{"compound": "Ti₃Sn₂S₅Se₅", "space_group": "P3m1", "system": "at a pressure of 6 GPa", "method": "rVV10", "density of states within about 0.4 eV of the Fermi energy [states/eV per atom]": 0.315}
{"compound": "CoAsS", "space_group": "P2₁3", "experimental value": "CoAsS (Pca21): volume 14.51 Å³/atom (diffraction)", "method": "DFT-PBEsol", "atomic volume [Å³/atom]": 13.8}
{"compound": "Pb₄CdS₃Se₂", "space_group": "I4mm", "system": "under biaxial strain of +0.75% in the (110) plane", "method": "DFT-HSE06", "perpendicular strain ε⊥ along the (110) normal [%]": -0.154}
{"compound": "ordered Mg₀.₂₅Cd₀.₂₅Hg₀.₅Te", "space_group": "I4̄2m", "method": "DFT-r2SCAN", "remark": "doubtful: two programs disagree under PBEsol", "Tr(κL)/3 at 300 K [W/(m K)]": 0.987, "lattice contribution to the thermal conductivity normal to the c axis at 300 K [W/(m K)]": 1.084, "κL,c(300 K) [W/(m K)]": 0.794, "average lattice thermal conductivity of the isotopically pure crystal at 300 K [W/(m K)]": 0.992}